defect chalcopyrite ZnIn₂Se₄, biaxial ε∥ = +1.5%, (001) plane by LDA → calculated smallest direct gap 0.855 eV; vs experiment: unstrained ZnIn2Se4 (thiogallate, I-4): smallest direct gap = 1.82 eV (300 K, optical)
wurtzite SiC, initially wurtzite by GFN1-xTB (tight binding) → calculated smallest direct gap 4.221 eV; vs experiment: SiC (3C, F-43m): smallest direct gap = 6.0 eV (298 K)
CdCl₂, sheet by HSE06 → calculated smallest direct gap 5.258 eV
AgAl₅S₈ (F-43m, no. 216) by RPBE → calculated smallest direct gap 1.174 eV
Cu4TiS4 (I-42m), at 10 GPa by HSE03 → calculated smallest direct gap 2.564 eV
InAlN₂ (P3m1, no. 156), +1.5% [0001] uniaxial strain by GW (G0W0@PBE) → calculated smallest direct gap 1.214 eV; vs experiment: Al0.5In0.5N (alloy, wurtzite, P63mc): optical gap = 2.56 eV (film, sputtered on sapphire, degenerate n-type 10^20-10^21 cm-3, Burstein-Moss shifted)
Cu₂Ti₃TeP₆O₂₄ (R3, no. 146) by r2SCAN → calculated smallest direct gap 0.686 eV
beta-Lu₂Si₂O₇ by optB88-vdW → calculated smallest direct gap 4.830 eV; vs experiment: optical gap = 7.15 eV (10 K, exciton peak in synchrotron VUV luminescence excitation)